Relaxed structures from a DFT study of K on Dy's site in Dy2O3 (Ia-3)

They can include metastable forms and reference structures, such as a clean host or a free molecule. Learned potentials proposed many of the starting structures, and made any amorphous part.

A periodic cell (Dy31KO48), relaxed in DD-RSH-CAM with forces of up to 0.24 eV/Å left:
80
Lattice="0 0 -10.5989 0 10.5989 0 10.5989 0 0" pbc="T T T"
Dy 2.697 3.034 -10.594
Dy 10.593 5.249 -10.578
Dy 5.338 5.295 -10.589
Dy 7.966 7.644 -10.562
Dy 7.887 2.357 -10.506
Dy 2.814 8.191 -10.387
K 0.272 0.297 -10.225
O 1.498 6.588 -9.583
O 3.779 1.361 -9.535
O 6.789 3.911 -9.533
O 8.999 9.161 -9.411
O 1.057 3.764 -9.207
O 6.357 6.776 -9.208
O 4.382 9.082 -9.211
O 6.582 1.013 -9.113
O 9.295 1.741 -9.052
O 3.966 4.278 -9.063
O 9.215 6.277 -9.119
O 1.575 9.286 -8.941
Dy 5.28 2.636 -8.258
Dy 10.575 7.937 -8.298
Dy 8.274 0.014 -7.957
Dy 2.302 5.282 -7.926
Dy 7.621 5.273 -7.93
Dy 3.018 10.57 -7.909
Dy 10.571 2.674 -7.557
Dy 5.334 7.919 -7.567
O 1.379 1.035 -6.843
O 3.925 6.335 -6.779
O 6.668 9.546 -6.779
O 4.276 1.484 -6.65
O 9.228 4.285 -6.732
O 1.042 6.776 -6.655
O 9.567 9.091 -6.678
O 6.352 3.771 -6.649
O 9.118 1.364 -6.274
O 1.513 3.942 -6.31
O 6.793 6.623 -6.342
O 3.825 9.209 -6.309
Dy 7.937 8.272 -5.357
Dy 2.672 2.32 -5.326
Dy 7.972 2.978 -5.271
Dy 0.021 5.304 -5.264
Dy 5.301 5.277 -5.288
Dy 2.635 7.602 -5.283
Dy 5.315 10.59 -5.292
Dy 10.595 10.585 -5.322
O 6.807 1.351 -4.232
O 3.816 3.913 -4.233
O 9.096 6.675 -4.224
O 1.476 9.192 -4.199
O 1.069 1.532 -4.028
O 9.121 9.508 -3.971
O 9.582 3.804 -3.908
O 4.253 6.777 -3.92
O 6.32 9.072 -3.919
O 3.95 1.038 -3.8
O 6.688 4.246 -3.783
O 1.359 6.381 -3.754
Dy 5.321 2.64 -2.98
Dy 10.466 8 -3.044
Dy 2.301 0.085 -2.701
Dy 7.606 10.508 -2.699
Dy 2.998 5.3 -2.64
Dy 8.311 5.27 -2.629
Dy 0.134 2.651 -2.343
Dy 5.274 7.923 -2.293
O 0.011 10.08 -1.898
O 9.668 0.588 -1.843
O 1.385 4.31 -1.489
O 6.688 6.339 -1.502
O 6.458 1.454 -1.399
O 4.322 3.809 -1.362
O 9.6 6.814 -1.353
O 3.721 9.461 -1.434
O 1.778 1.567 -1.257
O 9.131 3.788 -1.088
O 6.729 9.213 -1.066
O 3.834 6.632 -1.011
Dy 5.276 0.027 -0.024

A periodic cell (Dy31KO48, charge -1, net moment 1 μB), relaxed in DD-RSH-CAM:
80
Lattice="0 0 -10.5989 0 10.5989 0 10.5989 0 0" pbc="T T T"
Dy 5.319 5.322 -10.592
Dy 10.593 5.295 -10.59
Dy 7.96 7.618 -10.563
Dy 2.646 8.277 -10.562
Dy 5.304 10.593 -10.591
Dy 2.713 3.078 -10.538
O 3.746 1.373 -9.561
O 1.497 6.624 -9.566
O 6.772 3.932 -9.55
O 8.941 9.117 -9.357
O 1.064 3.794 -9.21
O 6.349 6.783 -9.21
O 4.31 9.111 -9.212
O 6.621 1.042 -9.092
O 9.375 1.671 -9.114
O 3.939 4.272 -9.084
O 9.231 6.278 -9.106
O 1.478 9.379 -8.946
Dy 5.3 2.639 -8.282
Dy 10.574 7.964 -8.274
Dy 8.286 0.034 -7.951
Dy 7.611 5.281 -7.95
Dy 2.294 5.308 -7.936
Dy 2.978 10.565 -7.933
Dy 10.57 2.65 -7.597
Dy 5.327 7.962 -7.599
O 1.371 1.058 -6.776
O 9.218 4.263 -6.767
O 3.939 6.34 -6.804
O 6.682 9.562 -6.774
O 4.254 1.508 -6.661
O 6.334 3.795 -6.663
O 1.039 6.775 -6.669
O 9.57 9.114 -6.616
O 9.112 1.385 -6.268
O 1.502 3.937 -6.32
O 6.81 6.665 -6.334
O 3.827 9.217 -6.321
Dy 5.319 0.006 -5.309
Dy 10.585 0.006 -5.288
Dy 2.649 2.309 -5.292
Dy 7.94 2.998 -5.288
Dy 5.303 5.305 -5.293
Dy 10.594 5.311 -5.304
Dy 2.653 7.585 -5.327
Dy 7.959 8.3 -5.286
O 6.78 1.387 -4.253
O 9.098 6.668 -4.254
O 1.493 9.199 -4.336
O 3.8 3.933 -4.242
O 1.086 1.476 -3.875
O 9.543 3.826 -3.931
O 4.252 6.799 -3.924
O 6.339 9.101 -3.933
O 3.944 1.036 -3.821
O 6.664 4.263 -3.79
O 1.376 6.326 -3.806
O 9.232 9.55 -3.772
Dy 5.293 2.646 -2.985
Dy 0.015 7.943 -2.981
Dy 2.375 10.453 -2.746
Dy 7.603 0.021 -2.641
Dy 2.993 5.312 -2.639
Dy 8.28 5.331 -2.64
Dy 10.525 2.685 -2.364
Dy 5.32 7.953 -2.301
O 9.113 1.241 -1.659
O 1.391 4.199 -1.486
O 6.669 6.346 -1.492
O 1.248 8.962 -1.497
O 3.977 9.55 -1.499
O 6.284 1.492 -1.368
O 4.271 3.829 -1.363
O 9.562 6.812 -1.362
O 1.703 1.434 -1.217
O 9.089 3.98 -1.049
O 3.821 6.666 -1.037
O 6.814 9.229 -1.041
Dy 7.946 2.326 -0.012
K 10.562 10.577 -0.008

A periodic cell (Dy31KO48, charge -2), relaxed in DD-RSH-CAM:
80
Lattice="0 0 -10.5989 0 10.5989 0 10.5989 0 0" pbc="T T T"
Dy 5.301 0 -10.593
Dy 0.003 5.3 -10.593
Dy 5.301 5.299 -10.593
Dy 7.954 7.613 -10.566
Dy 2.64 8.279 -10.563
K 0.001 10.597 -10.594
O 6.775 3.924 -9.555
O 1.501 6.627 -9.553
O 3.788 1.371 -9.54
O 8.93 9.113 -9.356
O 1.055 3.786 -9.222
O 6.342 6.771 -9.211
O 4.318 9.106 -9.213
O 6.628 1.039 -9.095
O 9.366 1.669 -9.108
O 3.939 4.259 -9.091
O 9.222 6.281 -9.1
O 1.487 9.363 -8.923
Dy 5.293 2.637 -8.288
Dy 10.57 7.96 -8.273
Dy 8.28 0.031 -7.953
Dy 2.306 5.29 -7.955
Dy 7.609 5.272 -7.951
Dy 2.987 10.573 -7.947
Dy 10.575 2.646 -7.608
Dy 5.329 7.957 -7.6
O 1.373 1.053 -6.807
O 9.22 4.259 -6.766
O 3.94 6.342 -6.802
O 6.677 9.561 -6.768
O 4.262 1.502 -6.656
O 6.343 3.791 -6.655
O 1.04 6.774 -6.669
O 9.563 9.101 -6.619
O 9.109 1.38 -6.276
O 1.504 3.937 -6.333
O 6.81 6.661 -6.336
O 3.829 9.217 -6.334
Dy 0.002 0.001 -5.292
Dy 5.302 0 -5.293
Dy 2.64 2.304 -5.302
Dy 7.96 2.993 -5.266
Dy 0.002 5.299 -5.293
Dy 5.3 5.3 -5.293
Dy 2.644 7.606 -5.32
Dy 7.962 8.294 -5.285
O 6.774 1.382 -4.253
O 9.099 6.663 -4.253
O 1.495 9.219 -4.311
O 3.793 3.937 -4.25
O 1.041 1.498 -3.965
O 9.564 3.825 -3.917
O 4.259 6.809 -3.93
O 6.342 9.095 -3.93
O 3.926 1.038 -3.819
O 6.663 4.257 -3.785
O 1.384 6.34 -3.821
O 9.231 9.546 -3.779
Dy 5.275 2.641 -2.986
Dy 0.029 7.952 -2.978
Dy 7.615 0.026 -2.641
Dy 2.995 5.327 -2.634
Dy 8.297 5.307 -2.632
Dy 2.323 10.568 -2.633
Dy 0.032 2.639 -2.313
Dy 5.31 7.961 -2.296
O 9.114 1.236 -1.664
O 1.382 4.317 -1.487
O 6.665 6.34 -1.497
O 1.238 8.929 -1.479
O 3.975 9.56 -1.492
O 6.284 1.492 -1.373
O 4.261 3.827 -1.376
O 9.548 6.813 -1.365
O 1.671 1.485 -1.229
O 9.103 3.974 -1.032
O 3.827 6.676 -1.031
O 6.817 9.228 -1.046
Dy 7.963 2.321 -0.024
Dy 2.648 2.985 -0.02

A periodic cell (Dy31KO48, charge -1, net moment 1 μB), relaxed in DD-RSH-CAM:
80
Lattice="0 0 -10.5989 0 10.5989 0 10.5989 0 0" pbc="T T T"
K 0.024 0.012 -10.557
Dy 5.288 5.31 -10.582
Dy 10.594 5.288 -10.575
Dy 7.952 7.605 -10.566
Dy 2.634 8.279 -10.566
Dy 5.308 10.597 -10.586
Dy 7.914 2.369 -10.517
O 3.79 1.37 -9.552
O 1.484 6.621 -9.566
O 6.776 3.937 -9.533
O 8.932 9.12 -9.368
O 1.052 3.775 -9.222
O 6.34 6.775 -9.21
O 4.322 9.113 -9.225
O 6.62 1.059 -9.078
O 9.362 1.661 -9.109
O 3.932 4.259 -9.086
O 9.213 6.274 -9.104
O 1.481 9.363 -8.933
Dy 5.269 2.648 -8.268
Dy 10.566 7.957 -8.278
Dy 2.299 5.295 -7.953
Dy 2.98 10.569 -7.954
Dy 8.274 0.018 -7.941
Dy 7.602 5.294 -7.929
Dy 10.578 2.644 -7.596
Dy 5.319 7.958 -7.604
O 1.371 1.048 -6.804
O 9.213 4.257 -6.774
O 3.936 6.34 -6.802
O 6.67 9.556 -6.765
O 4.25 1.501 -6.664
O 6.34 3.796 -6.655
O 1.04 6.783 -6.675
O 9.558 9.098 -6.611
O 9.107 1.372 -6.277
O 1.502 3.94 -6.332
O 6.803 6.67 -6.327
O 3.815 9.216 -6.344
Dy 0.005 0.002 -5.29
Dy 5.275 0.001 -5.318
Dy 2.65 2.308 -5.312
Dy 7.957 2.988 -5.281
Dy 5.298 5.299 -5.293
Dy 10.592 5.318 -5.316
Dy 2.638 7.607 -5.32
Dy 7.959 8.284 -5.293
O 6.766 1.365 -4.265
O 1.488 9.216 -4.299
O 3.801 3.931 -4.241
O 9.091 6.668 -4.246
O 1.055 1.509 -3.971
O 9.571 3.831 -3.94
O 4.26 6.811 -3.933
O 6.323 9.091 -3.936
O 3.934 1.042 -3.812
O 6.667 4.247 -3.793
O 1.383 6.327 -3.821
O 9.225 9.569 -3.733
Dy 5.289 2.645 -2.985
Dy 0.031 7.94 -2.967
Dy 7.517 10.546 -2.705
Dy 3.018 5.338 -2.643
Dy 8.292 5.293 -2.642
Dy 2.322 10.57 -2.638
Dy 0.159 2.761 -2.374
Dy 5.293 7.94 -2.287
O 9.173 1.235 -1.714
O 1.407 4.349 -1.484
O 6.663 6.324 -1.492
O 1.22 8.951 -1.469
O 3.977 9.571 -1.491
O 6.4 1.492 -1.382
O 4.275 3.815 -1.367
O 9.543 6.774 -1.361
O 1.641 1.503 -1.239
O 9.126 3.867 -1.085
O 6.806 9.216 -1.059
O 3.828 6.676 -1.028
Dy 2.658 2.987 -0.007

A periodic cell (Dy31KO48, net moment 2 μB), relaxed in HSE06:
80
Lattice="0 0 -10.5989 0 10.5989 0 10.5989 0 0" pbc="T T T"
K 0.034 0.047 -10.56
Dy 0.007 5.303 -10.59
Dy 2.766 8.218 -10.455
O 6.792 3.928 -9.551
O 3.776 1.369 -9.548
O 1.524 6.61 -9.529
O 8.889 9.168 -9.339
O 1.037 3.788 -9.226
O 6.318 6.768 -9.221
O 4.353 9.113 -9.199
O 6.613 1.041 -9.103
O 9.352 1.639 -9.098
O 3.937 4.255 -9.092
O 9.215 6.398 -9.098
O 1.504 9.351 -8.956
Dy 5.288 2.65 -8.289
Dy 0.076 7.91 -8.228
Dy 2.331 5.264 -7.94
Dy 7.606 5.283 -7.948
Dy 2.998 10.588 -7.937
Dy 8.221 0.149 -7.85
Dy 10.579 2.653 -7.613
Dy 5.324 7.949 -7.579
O 1.367 1.04 -6.82
O 9.227 4.27 -6.79
O 3.935 6.343 -6.789
O 6.655 9.574 -6.759
O 4.263 1.507 -6.658
O 6.345 3.798 -6.661
O 9.521 9.121 -6.722
O 1.057 6.787 -6.648
O 1.505 3.931 -6.342
O 6.807 6.664 -6.338
O 3.808 9.225 -6.318
O 9.117 1.394 -6.239
Dy 0.018 0.007 -5.301
Dy 5.295 0.006 -5.287
Dy 2.649 2.323 -5.324
Dy 7.95 3.016 -5.266
Dy 0.009 5.27 -5.302
Dy 5.302 5.295 -5.293
Dy 2.668 7.604 -5.294
Dy 7.929 8.301 -5.306
O 6.78 1.386 -4.265
O 3.792 3.939 -4.259
O 9.1 6.665 -4.278
O 1.497 9.214 -4.218
O 1.04 1.504 -3.986
O 9.562 3.83 -3.921
O 4.262 6.804 -3.919
O 6.331 9.092 -3.924
O 3.927 1.058 -3.81
O 6.671 4.273 -3.778
O 1.375 6.331 -3.824
O 9.226 9.539 -3.827
Dy 10.565 7.899 -3.075
Dy 5.29 2.661 -2.992
Dy 7.617 0.034 -2.654
Dy 2.358 0.071 -2.68
Dy 2.99 5.306 -2.636
Dy 8.302 5.297 -2.649
Dy 0.02 2.653 -2.316
Dy 5.301 7.946 -2.306
O 9.129 1.216 -1.652
O 1.365 4.328 -1.48
O 6.671 6.335 -1.503
O 3.887 9.513 -1.482
O 6.285 1.489 -1.384
O 4.253 3.808 -1.379
O 9.567 6.866 -1.369
O 1.255 8.873 -1.432
O 1.655 1.484 -1.232
O 9.096 3.989 -1.026
O 3.838 6.65 -1.029
O 6.828 9.234 -1.022
Dy 5.292 0.027 -0.001
Dy 7.953 2.32 -0.029
Dy 2.641 2.992 -0.021
Dy 5.301 5.258 0
Dy 7.884 7.542 -0.021

A periodic cell (Dy31KO48, charge -1, net moment 1 μB), relaxed in DD-RSH-CAM:
80
Lattice="0 0 -10.5989 0 10.5989 0 10.5989 0 0" pbc="T T T"
K 0.039 0.023 -10.58
Dy 5.304 0.003 -10.592
Dy 0.009 5.305 -10.595
Dy 5.279 5.276 -10.592
Dy 2.656 8.273 -10.574
O 6.783 3.934 -9.55
O 3.791 1.369 -9.545
O 1.516 6.618 -9.534
O 8.881 9.171 -9.361
O 1.043 3.788 -9.223
O 6.331 6.767 -9.226
O 4.319 9.106 -9.22
O 6.625 1.052 -9.086
O 9.356 1.64 -9.088
O 3.933 4.25 -9.091
O 9.213 6.398 -9.102
O 1.489 9.358 -8.93
Dy 5.285 2.647 -8.284
Dy 0.077 7.912 -8.223
Dy 2.327 5.267 -7.944
Dy 7.61 5.288 -7.947
Dy 3 10.576 -7.947
Dy 8.224 0.154 -7.833
Dy 10.588 2.657 -7.605
Dy 5.313 7.955 -7.603
O 1.373 1.05 -6.816
O 9.228 4.274 -6.779
O 3.94 6.337 -6.797
O 6.656 9.568 -6.763
O 4.264 1.5 -6.653
O 6.353 3.8 -6.662
O 1.061 6.774 -6.656
O 9.511 9.125 -6.724
O 1.509 3.93 -6.333
O 6.802 6.666 -6.345
O 3.821 9.211 -6.334
O 9.113 1.405 -6.244
Dy 2.643 2.298 -5.298
Dy 7.951 3.016 -5.257
Dy 0.012 5.287 -5.282
Dy 5.301 5.295 -5.293
Dy 2.666 7.599 -5.299
Dy 7.955 8.292 -5.299
Dy 0.02 10.592 -5.303
Dy 5.282 10.591 -5.276
O 6.776 1.382 -4.266
O 3.794 3.934 -4.253
O 9.102 6.661 -4.269
O 1.492 9.211 -4.318
O 1.031 1.482 -3.971
O 9.566 3.825 -3.918
O 4.268 6.803 -3.922
O 6.349 9.089 -3.925
O 3.921 1.038 -3.81
O 6.663 4.258 -3.782
O 1.386 6.337 -3.817
O 9.234 9.542 -3.816
Dy 5.276 2.637 -2.986
Dy 0.03 7.949 -2.989
Dy 7.627 0.03 -2.653
Dy 8.309 5.292 -2.653
Dy 2.993 5.316 -2.635
Dy 2.318 10.563 -2.637
Dy 0.029 2.634 -2.313
Dy 5.304 7.957 -2.306
O 9.125 1.219 -1.642
O 1.372 4.32 -1.48
O 6.661 6.322 -1.502
O 1.228 8.929 -1.474
O 3.983 9.555 -1.495
O 6.295 1.487 -1.376
O 4.253 3.813 -1.376
O 9.537 6.805 -1.377
O 1.664 1.481 -1.231
O 9.104 3.975 -1.022
O 3.83 6.667 -1.037
O 6.862 9.223 -1.024
Dy 7.957 2.32 -0.022
Dy 2.643 2.98 -0.022
Dy 7.889 7.515 -0.047

A periodic cell (Dy31KO48, net moment 2 μB), relaxed in DD-RSH-CAM:
80
Lattice="0 0 -10.5989 0 10.5989 0 10.5989 0 0" pbc="T T T"
Dy 5.309 0.005 -10.593
Dy 0.003 5.299 -10.577
Dy 5.267 5.289 -10.586
Dy 2.652 8.277 -10.574
K 0.08 0.046 -10.539
Dy 7.918 2.378 -10.515
O 3.795 1.369 -9.558
O 6.783 3.947 -9.535
O 1.503 6.613 -9.546
O 8.89 9.176 -9.379
O 1.042 3.78 -9.227
O 6.334 6.769 -9.223
O 4.328 9.119 -9.232
O 6.617 1.068 -9.074
O 9.355 1.633 -9.092
O 3.931 4.249 -9.091
O 9.21 6.392 -9.102
O 1.487 9.359 -8.935
Dy 5.267 2.654 -8.264
Dy 0.075 7.914 -8.225
Dy 2.995 10.574 -7.953
Dy 2.325 5.27 -7.945
Dy 7.61 5.301 -7.93
Dy 8.223 0.14 -7.823
Dy 10.591 2.657 -7.598
Dy 5.304 7.956 -7.608
O 1.372 1.048 -6.814
O 9.227 4.275 -6.785
O 3.939 6.336 -6.8
O 6.654 9.56 -6.762
O 4.255 1.498 -6.66
O 6.347 3.807 -6.663
O 1.061 6.778 -6.664
O 9.515 9.119 -6.704
O 1.507 3.932 -6.333
O 6.802 6.674 -6.341
O 3.812 9.213 -6.346
O 9.117 1.397 -6.247
Dy 2.652 2.303 -5.303
Dy 7.949 3.013 -5.275
Dy 0.009 5.303 -5.297
Dy 5.298 5.299 -5.294
Dy 2.662 7.603 -5.303
Dy 7.955 8.282 -5.301
Dy 0.026 10.59 -5.301
Dy 5.259 10.592 -5.299
O 6.771 1.366 -4.277
O 9.098 6.665 -4.264
O 1.489 9.211 -4.304
O 3.807 3.927 -4.247
O 1.042 1.493 -3.975
O 9.571 3.829 -3.936
O 4.269 6.807 -3.925
O 6.333 9.084 -3.932
O 3.932 1.042 -3.804
O 6.667 4.249 -3.793
O 1.389 6.33 -3.816
O 9.229 9.561 -3.775
Dy 5.291 2.641 -2.985
Dy 0.033 7.94 -2.978
Dy 8.302 5.281 -2.662
Dy 7.534 10.547 -2.723
Dy 3.016 5.323 -2.648
Dy 2.32 10.57 -2.639
Dy 0.148 2.753 -2.366
Dy 5.289 7.942 -2.297
O 9.184 1.199 -1.685
O 1.396 4.352 -1.476
O 6.661 6.313 -1.497
O 1.212 8.951 -1.462
O 3.985 9.567 -1.495
O 6.427 1.492 -1.386
O 4.271 3.802 -1.368
O 9.534 6.768 -1.375
O 1.631 1.502 -1.241
O 9.131 3.883 -1.07
O 3.828 6.671 -1.037
O 6.849 9.214 -1.041
Dy 2.654 2.981 -0.015
Dy 7.891 7.513 -0.047
